Relaxed structures from a DFT study of interstitial Ar in Nb2O5 (C2/c)

They can include metastable forms and reference structures, such as a clean host or a free molecule. Learned potentials proposed many of the starting structures, and made any amorphous part.

A periodic cell (ArNb20O50, charge +1, atomic moments summing to 0.9 μB), relaxed in r2SCAN with forces of up to 0.14 eV/Å left:
71
Lattice="6.3972 -7.3394 0.0298 -7.8231 -2.4465 5.3619 -4.9713 -7.3394 -5.4214" pbc="T T T"
Ar 0.745 -11.16 -4.256
Nb -3.505 -11.023 -4.066
Nb -0.759 -13.602 -4.046
O -5.315 -6.858 -4.02
Nb -3.519 -6.174 -4.031
O -1.731 -15.107 -3.412
O -1.729 -10.126 -3.39
O -4.255 -9.49 -2.947
O 2.345 -12.078 -2.659
O -0.792 -12.586 -2.521
O -7.088 -10.075 -2.491
O -0.698 -7.585 -2.449
O -3.248 -11.868 -2.015
O 3.191 -9.425 -1.994
O -3.169 -7.008 -2.003
Nb -4.239 -13.421 -1.376
O -6.063 -12.719 -1.367
Nb -1.418 -10.994 -1.361
O 0.384 -10.291 -1.427
Nb -7.827 -8.511 -1.377
Nb -4.256 -8.503 -1.407
O -6.042 -7.781 -1.391
Nb -1.412 -6.02 -1.321
Nb 2.143 -6.043 -1.325
O 0.371 -5.307 -1.333
Nb 2.191 -10.937 -1.241
O -2.464 -14.29 -0.725
O -8.82 -11.916 -0.717
O -2.419 -9.427 -0.745
O 3.86 -7.118 -0.672
O -2.396 -4.498 -0.608
O -4.901 -10.05 -0.261
O -4.954 -14.958 -0.166
O 1.393 -7.616 -0.179
O -4.973 -5.153 -0.177
O 1.448 -2.735 -0.2
O -1.433 -11.939 0.194
O -7.896 -9.428 0.172
O -1.368 -7.045 0.176
O -1.364 -2.148 0.234
O -10.349 -10.161 0.644
O -3.935 -7.704 0.635
O -3.979 -12.598 0.685
O 2.489 -5.245 0.712
O -3.918 -2.806 0.7
O -6.799 -6.911 1.25
Nb -4.865 -10.944 1.326
O -0.346 -9.401 1.302
Nb -2.108 -8.607 1.258
Nb 1.392 -8.617 1.341
Nb -8.581 -6.157 1.3
Nb -5.036 -6.222 1.292
O -6.711 -11.308 1.375
Nb -8.592 -10.945 1.365
O -0.319 -4.449 1.387
Nb -2.054 -3.653 1.355
O -3.112 -10.133 2.025
O -9.509 -7.726 1.96
O -3.148 -5.257 1.99
O -5.593 -9.393 2.482
O 0.724 -7.089 2.524
O -5.684 -4.63 2.467
O -2.072 -7.573 2.731
O -8.518 -5.195 2.858
O -4.697 -6.944 3.293
O -4.651 -2.101 3.365
Nb -2.877 -5.987 3.814
Nb -2.821 -11.009 4.028
O -1.058 -10.237 4.041
Nb -5.68 -3.639 3.988
O -2.943 -7.637 5.008

A periodic cell (ArNb20O50, charge +3, atomic moments summing to 0.9 μB), relaxed in r2SCAN with forces of up to 0.13 eV/Å left:
71
Lattice="6.3972 -7.3394 0.0298 -7.8231 -2.4465 5.3619 -4.9713 -7.3394 -5.4214" pbc="T T T"
Nb -0.657 -13.451 -4.135
O -5.311 -6.876 -4.05
Nb -3.605 -5.988 -3.907
Nb -3.558 -11.333 -3.76
O -1.695 -14.971 -3.42
O -1.767 -10.149 -3.412
O -4.293 -9.547 -3.016
O 2.08 -11.809 -2.945
O -0.727 -12.441 -2.611
O -7.12 -10.033 -2.588
O -0.683 -7.628 -2.505
O -3.235 -6.963 -2.079
O -3.271 -11.893 -1.95
O 3.189 -9.376 -2.015
Nb -4.211 -8.591 -1.485
O -6.055 -12.671 -1.409
Nb -1.353 -10.94 -1.383
Nb -7.752 -8.502 -1.372
O -5.977 -7.801 -1.359
Nb -1.407 -6.058 -1.382
O 0.372 -5.342 -1.429
Nb -4.331 -13.55 -1.273
Nb 2.188 -10.9 -1.299
O 0.398 -10.206 -1.264
O -8.951 -11.831 -0.755
O -2.416 -9.414 -0.768
O -2.417 -4.474 -0.755
O -2.441 -14.336 -0.713
O 3.969 -6.913 -0.738
O -5.003 -15.068 -0.268
O -4.942 -10.129 -0.322
O 1.465 -7.544 -0.284
O -4.858 -5.223 -0.322
O -7.834 -14.346 0.071
O -1.457 -11.971 0.113
O -7.814 -9.535 0.128
O 1.268 -2.532 0.087
O -1.402 -2.114 0.147
O -1.477 -7.007 0.161
O -3.927 -7.834 0.549
O 2.435 -5.191 0.601
O -3.915 -2.72 0.619
O -3.951 -12.636 0.664
O -10.327 -10.039 0.734
Nb -4.831 -6.342 1.148
O -6.717 -11.78 1.329
Nb -8.479 -11.082 1.346
Nb -4.922 -11.03 1.255
O -0.277 -9.126 1.305
Nb -2.079 -8.599 1.311
Nb 1.529 -8.418 1.296
O -6.693 -6.81 1.278
Nb -8.521 -6.164 1.279
O -0.363 -4.461 1.268
Nb -2.151 -3.651 1.288
O -3.122 -10.149 1.921
O -3.269 -5.165 1.926
Ar -5.991 -4.118 1.883
O -9.559 -7.684 1.958
O -5.653 -9.468 2.381
O 0.755 -6.933 2.461
O -2.184 -7.546 2.802
O -8.527 -5.139 2.794
O -4.668 -6.889 3.213
O -4.661 -2.012 3.346
Nb -5.666 -8.469 3.895
Nb -2.877 -10.942 3.986
O -1.036 -10.21 3.986
Nb -2.88 -6.002 3.968
O -6.385 -5.344 4.187
Nb -5.636 -3.283 4.361

A periodic cell (ArNb20O50, charge +1, atomic moments summing to 0.9 μB), relaxed in r2SCAN with forces of up to 0.17 eV/Å left:
71
Lattice="6.3972 -7.3394 0.0298 -7.8231 -2.4465 5.3619 -4.9713 -7.3394 -5.4214" pbc="T T T"
Nb -0.717 -13.469 -4.082
O -5.347 -6.919 -4.091
Nb -3.612 -6.114 -4.056
Nb -3.604 -11.12 -4.037
O -1.718 -15.028 -3.388
O -1.755 -10.145 -3.389
O 2.099 -11.937 -2.901
O -4.303 -9.532 -2.907
O -0.71 -12.489 -2.561
O -7.122 -10.076 -2.547
O -0.711 -7.61 -2.472
O -3.293 -11.857 -2.057
O 3.162 -9.409 -1.988
O -3.251 -6.977 -2.045
Nb -4.256 -13.413 -1.352
O -6.041 -12.663 -1.367
Nb 2.138 -10.955 -1.35
Nb -1.487 -10.938 -1.428
Nb -7.817 -8.566 -1.36
Nb -4.259 -8.528 -1.405
O -6.055 -7.816 -1.369
Nb 2.111 -6.084 -1.372
Nb -1.447 -6.041 -1.376
O 0.357 -5.312 -1.372
O 0.322 -10.287 -1.254
O -2.509 -14.407 -0.712
O -2.458 -9.393 -0.703
O 3.968 -6.984 -0.7
O -2.459 -4.469 -0.748
O -8.805 -11.85 -0.619
O 1.465 -7.613 -0.258
O -5.022 -14.993 -0.242
O -4.969 -10.09 -0.234
O -4.891 -5.224 -0.232
O -1.65 -12.087 -0.021
O 1.347 -2.675 -0.04
O -7.794 -14.377 0.165
O -7.82 -9.522 0.197
O -1.57 -6.92 0.19
O -1.428 -2.16 0.186
O -4.007 -12.647 0.687
O -10.357 -10.159 0.655
O -4.009 -7.737 0.674
O 2.45 -5.259 0.671
O -3.958 -2.776 0.651
Nb -4.928 -11.037 1.315
O -0.366 -8.859 1.255
Nb -2.207 -8.512 1.349
Nb 1.517 -8.495 1.331
O -6.769 -6.847 1.257
Nb -8.589 -6.212 1.286
Nb -4.951 -6.21 1.311
O -0.41 -4.482 1.332
Nb -2.173 -3.703 1.325
O -6.723 -11.798 1.399
Nb -8.475 -11.078 1.372
Ar -0.044 -11.159 1.551
O -9.592 -7.734 1.941
O -3.124 -10.152 1.971
O -3.213 -5.219 1.998
O -5.684 -9.493 2.44
O 0.778 -6.992 2.51
O -8.562 -5.184 2.799
O -2.143 -7.572 2.902
O -5.587 -5.208 3.061
O -4.68 -2.168 3.334
O -4.565 -7.06 3.374
Nb -2.865 -10.982 4.034
O -1.039 -10.274 4.027
Nb -2.838 -6.033 4.068
Nb -5.662 -3.569 4.251
